How well do first-principles methods describe LiGaSi (F-43m)?

Volume. Measurements give 18.83 Å³/atom (diffraction). Calculations give 16.77 Å³/atom with a learned potential, on a structure that the potential relaxed and DFT didn't, by a learned potential, on a structure that it relaxed and DFT didn't.